Calculated properties

We ran HSE06+D3 on C5H4O3 (P21/c) (at 8 GPa) and found that its lattice constant a is 4.701 Å, its lattice constant b is 5.368 Å, its lattice constant c is 14.50 Å, its density is 2.049 g/cm³, its mean distance to the nearest neighbour is 1.137 Å and its shortest distance from C to its first shell of neighbours is 1.068 Å. In the lab, C5H4O3 (P21/c) shows a = 5.108, b = 5.854, c = 16.014 Å (120 K, X-ray diffraction, on the paper's own axes).